DFT results

Ge2Sn4Se5Te [P3m1] / AK13 / conduction-band effective mass 0.27 m₀
CaAu$_2$Si$_2$ [I4/mmm] / PBEsol / cell volume per atom 18.5 Å³ per atom; vs experimental value: volume = 18.70 Å³/atom (diffraction)
YHBrI [P6$_3$mc], +2% uniaxial strain along [0001] / PET-OMAD-S+D3(BJ) (machine-learned potential) / cell volume per atom 22.6 Å³ per atom
spinel CdIn2O4 [Fd-3m] / PBEsol+D3(BJ) (remark: without LO-TO splitting) / highest phonon wavenumber at q = 0 (without LO–TO splitting) 595 cm⁻¹
Y$_8$Ru$_2$CoNi [P422] / MACE-MPA-0 (machine-learned potential) / VRH shear modulus G 19.47 GPa / Hill-averaged Young's modulus 52.63 GPa / max. Γ phonon freq. (computed cell) 175.3 cm⁻¹ / ΔH$_{mix}$ relative to Y$_4$RuCo (I422) and Y$_4$RuNi (I422) -2.272 meV/atom / ν$_H$ 0.351
Al$_3$Au$_4$Zn [P4/mmm] / PBEsol / enthalpy of formation -0.29 eV/atom
TaGaAl2 [I4/mmm] / r2SCAN / phonon-limited basal-plane resistivity at 300 K 19.79 uOhm cm / phonon-limited electrical resistivity ρ$_c$ at 300 K 27.58 uOhm cm / electron-phonon coupling parameter 0.121 / electron mean free path at 300 K 32.78 nm
Mo$_2$RhCo [Pmmm], +1.2% uniaxial strain along [001] / PBEsol / density of states within about 0.2 eV of the Fermi energy 0.631 states/eV per atom / average electron speed at the Fermi level 4.787 10⁵ m/s / E(ε) − E(0) 2.720 meV/atom / uniaxial normal stress (compression negative) 5.321 GPa
B$_6$NP$_5$ [Pmm2] / PET-OMat-S (machine-learned potential) (remark: without LO-TO splitting) / highest phonon wavenumber at q = 0 (without LO–TO splitting) 898 cm⁻¹
TaVIr$_6$Al$_4$ [I4/mmm] / r2SCAN (remark: without LO-TO splitting) / highest phonon wavenumber at q = 0 (without LO–TO splitting) 402 cm⁻¹
In8N5P3 [P3m1] / PET-OMat-S (machine-learned potential) / cell volume per atom 19.6 Å³ per atom
Cu$_4$HgO$_5$ [I4/m] / MACE-MPA-0 (machine-learned potential) / elastic constant C$_{11}$ 107.4 GPa / elastic constant C$_{12}$ 109.8 GPa / elastic constant C$_{13}$ 124.4 GPa / elastic constant C$_{33}$ 200.2 GPa / elastic constant C$_{44}$ 34.40 GPa
BiAlO$_3$ [Cm] / r2SCAN / calculated smallest valence-to-conduction band gap at the same k-point 3.123 eV
scrutinyite (lead dioxide), +0.5% uniaxial strain along [100] / PET-OMAD-S+D3(BJ) (machine-learned potential) / cell volume per atom 13.4 Å³ per atom; vs experimental value: unstrained PbO2 (Pbcn): volume = 13.49 Å³/atom (diffraction)
NaAuBaTeSe [P2], -1.6% uniaxial strain along [010] / r2SCAN / cell volume per atom 32.9 Å³ per atom
Rb$_4$IrO$_4$ [C2/m], on the lattice of Cs4IrO4 / HSE06 / magnetization M 0.33 μB/atom